DFT results

Compound  Space group  System  Theory  Result  observed
HgTaSe2  P-6m2  (0001) surface  r2SCAN+rVV10  specific surface energy 0.19 J/m^2  -
BaMg2Si2O7  Pnma  -  r2SCAN, at 300 K with vibrations  V(300 K) from r2SCAN with phonon contributions 13.62 A^3/atom  BaMg2Si2O7 (C2/c): volume = 13.19 Å³/atom (diffraction)
GaSe (gallium selenide)  P6̄m2  -  an independent-particle absorption spectrum (r2SCAN, shifted to HSE06's gap)  computed absorption onset offset E_onset − E_g 0.25 eV; birefringence (λ = 589 nm) 0.064; optical constant n at 589 nm 2.95  size of the birefringence = 0.34, refractive index = 2.993 (at 630 nm, in the basal plane, quoted from Abdullaev 1975)
Cs₂Li₂HfO₄  Cmce  (001)-oriented surface  r2SCAN meta-GGA  specific surface energy 0.37 J/m^2  -